First-principles data

Within LDA, a (010)-oriented orthorhombic ordered Mg0.5Zn0.5O surface (space group Pmc21) (5.6 Å slab) is found to have a valence band maximum below the vacuum level of 5.8 eV.
A 2D sheet of LiO4Br was studied in HSE06, where its valence band maximum below the vacuum level equals 9.7 eV.
a (11-20)-oriented rhombohedral ordered GaP0.2As0.4Sb0.4 surface (space group R3m) (8.2 Å slab) was studied in r2SCAN, where its valence band maximum below the vacuum level equals 5.1 eV.
a (111)-oriented antifluorite Ca2Si surface (4.1 Å slab) was studied in r²SCAN+D3(BJ), where its valence band maximum below the vacuum level equals 2.8 eV.
a (001)-oriented cubic NaBiF6 surface (space group Fm-3m) (8.6 Å slab) was studied in PBEsol, where its valence band maximum below the vacuum level equals 10.0 eV.
Measurements on the (111) surface of Cu2O (Pn-3m) find an ionisation energy of 5.54 eV (cuprite, simple cubic, (111) face, 300 K, photoemission with 6 eV laser light). a (111)-oriented cubic Cu2O surface (space group Pn-3m) (4.9 Å slab) was studied in HSE03, where its valence band maximum below the vacuum level equals 5.9 eV.
Within HSE06@PBE, a (11-20)-oriented hexagonal KMgAs surface (space group P63mc) (6.7 Å slab) is found to have a valence band maximum below the vacuum level of 4.2 eV.
The (010) surface of SnSi2CGe2 (space group Cm) (3.7 Å film) was studied in PBE, where its valence band maximum below the vacuum level equals 4.8 eV.
a (0001)-oriented hexagonal Gd2O3 surface (6.0 Å slab) was studied in PBE, where its valence band maximum below the vacuum level equals 5.9 eV.
Within PBE, a (100)-oriented polar orthorhombic ZrO2 surface (5.3 Å slab) is found to have a valence band maximum below the vacuum level of 7.5 eV.
Within LDA, the (11-20) surface of Sn2GeSeTe2 (space group P3m1) (4.3 Å film) is found to have a valence band maximum below the vacuum level of 4.8 eV.
Within PBE0@PBE, a 2D sheet of trigonal HfSSe (space group P-3m1) (2-layer slab) (remark: doubtful) is found to have a valence band maximum below the vacuum level of 6.5 eV.
Within PBEsol, the (11-20) surface of InGaAlP3 (space group P3m1) (5.9 Å film) is found to have a valence band maximum below the vacuum level of 5.5 eV.
a (100)-oriented tetragonal MgHg2Te3 surface (space group I-4m2) (9.2 Å slab) was studied in PBEsol, where its valence band maximum below the vacuum level equals 5.2 eV.
Within PBEsol, a sheet of Ge3H (with F for the outermost H) is found to have a valence band maximum below the vacuum level of 7.1 eV.
A 2D sheet of monoclinic InAlS3 (space group Cm) (2-layer slab) was studied in PBEsol+D3(BJ) (remark: doubtful), where its valence band maximum below the vacuum level equals 6.5 eV.